Debye temperature: theory against experiment

YbCu4Ag (F-43m): expt.: 245 K (polycrystal, calorimetric, relaxation calorimetry); 279 K (calorimetric, relaxation calorimetry) | calculated: r2SCAN meta-GGA 272 K
rutile FeF2 (P42/mnm): expt.: 298 K (powder, bulk sample, from Mössbauer data, Mössbauer spectroscopy) | calculated: r2SCAN meta-GGA 415.5 K; CHGNet 0.3.0 (machine-learned potential) 303.8 K; r2SCAN+U 413 K; PET-OMat-S (machine-learned potential) 408.5 K; DFT (PBE) 398 K; r2SCAN+U, from the elastic constants 401 K
LiRhGa2 (Fm-3m): expt.: 320 K (polycrystal, calorimetric, T³ term of the low-temperature heat capacity) | calculated: r2SCAN meta-GGA 326 K
LaRh2Si2 (I4/mmm): expt.: 330 K | calculated: PET-OMAD-S (machine-learned potential) 399 K; r2SCAN meta-GGA 420 K; DFT (PBEsol) 426.7 K
monoclinic As2Te3: expt.: 179 K (polycrystal, calorimetric, low-temperature specific heat) | calculated: r2SCAN+rVV10 186 K
fcc Pd: expt.: 275 K; 274 K (bulk value); 267 K; 278.3 K (polycrystal, calorimetric, Heat capacity at 1.4-4.2 K) | calculated: AM05 294.2 K; optB86b-vdW 273 K; DFT (PBE) 262.2 K; CHGNet 0.3.0 (machine-learned potential) 221.8 K; r2SCAN meta-GGA 257 K; DFT (PBEsol) 287.9 K; r2SCAN+rVV10 267.9 K; DFT-LDA 296.9 K
beta-CaSiO3 (P-1): expt.: 594 K (wollastonite, from elastic constants) | calculated: r2SCAN meta-GGA 586 K
B20 FeGe (P213): expt.: 390 K (cubic B20, single crystal, calorimetric, low-temperature specific heat) | calculated: DFT (PBE) 444 K; r2SCAN meta-GGA 399 K; BLYP 362 K; RPBE 429 K; DFT (PBEsol) 476 K; revPBE 433 K; DFT-LDA 514 K; rVV10 428 K
β-Ag2HgI4: expt.: 82 K (from elastic constants, longitudinal and transverse sound velocities) | calculated: r2SCAN+rVV10 96 K
orthorhombic CaVO3 (Pnma): expt.: 368 K | calculated: PET-OMAD-S (machine-learned potential) 719.1 K; DFT (PBEsol) 750.6 K; r2SCAN+U 725 K; r2SCAN meta-GGA 766 K
ferroelectric LiTaO3 (R3c): expt.: 527.6 K (trigonal, 298 K, from elastic constants, Hill average of measured adiabatic single-crystal elastic constants); 452 K (single crystal, diffraction); 504 K (single crystal, from elastic constants, tantalum-rich crystal, from measured elastic constants) | calculated: optB88-vdW 520 K; r2SCAN+rVV10 537 K; r2SCAN meta-GGA 531 K; rev-vdW-DF2 519 K; vdW-DF 481.9 K; HSE06 hybrid DFT 533 K; DFT (PBEsol) 519 K; PBE0 534 K
1T-TaSe2: expt.: 206 K (calorimetric, PPMS specific heat) | calculated: r2SCAN+rVV10 223 K